First-principles data

formula & space group & theory & remark & heat of formation [eV per atom] & experiment \\
\hline
cubic iron platinum & Pm3̄m & DFT-PBEsol & not the ground state & -0.01 & FePt (P4/mmm): formation enthalpy -46 kJ/mol (high-temperature direct synthesis calorimetry) \\
trigonal PbSiN₂ & P3m1 & PBE+D3(BJ) & - & -0.16 & - \\
γ''-Ni₃Nb & - & DFT-PBE & - & -0.31 & Ni3Nb (δ): formation enthalpy -130 kJ/mol \\
orthorhombic Ge₂ZrSiO₆ & Amm2 & DFT-PBE & - & -2.15 & - \\
Hf2GeSiO8 & I-4 & DFT-PBEsol & - & -3.00 & - \\
monoclinic ordered GdAs₀.₅P₂.₅ & C2/m & PBE+U & - & -0.63 & - \\
trigonal TiNb & P3m1 & PET-OMat-S (machine-learned potential) & - & 0.15 & - \\
trigonal FeCuSbAs & P3m1 & PET-OMat-S (machine-learned potential) & - & 0.04 & - \\
tetragonal Mn₂Co₃Ni₃ & P4̄m2 & DFT-PBE & - & -0.01 & - \\
In3Ga4AlN8 & Pm & DFT-PBE & - & -0.29 & - \\
rhombohedral ordered In₀.₅Al₀.₅Sb & R3̄m & MACE-MPA-0 (machine-learned potential) & - & 0.01 & - \\
orthorhombic Al₄PAs₂Sb & Amm2 & PET-OMat-S (machine-learned potential) & - & -0.39 & - \\
monoclinic W₂V₂S₃Se₅ & Pm & PBE+D3(BJ) & - & -0.74 & - \\
trigonal ScGe₂SbSe₅ & P3m1 & DFT (LDA) & doubtful: it includes the strain energy of another functional's geometry & -0.63 & - \\
monoclinic Hf₅TiN₆ & P2/m & DFT-PBEsol & - & -1.97 & - \\
monoclinic Zn₂Cd₃Sn₃O₈ & C2 & DFT (LDA) & doubtful: it includes the strain energy of another functional's geometry & -1.22 & - \\